Computed values

At the PBEsol level, KNbWO6 in Imma shows a volume of 15.4 Å³/atom.

At the PET-OMat-S (machine-learned potential) level, Al2CuAg in P-6m2 shows a volume of 15.2 Å³/atom.

At the PET-MAD-S 1.6 (machine-learned potential) level, Hg2SnPb2S5 in R3m shows a volume of 24.0 Å³/atom.

According to r²SCAN, zinc-blende GaP in F-43m has a volume of 20.3 Å³/atom. In the lab, it shows a volume of 20.24 Å³/atom (diffraction).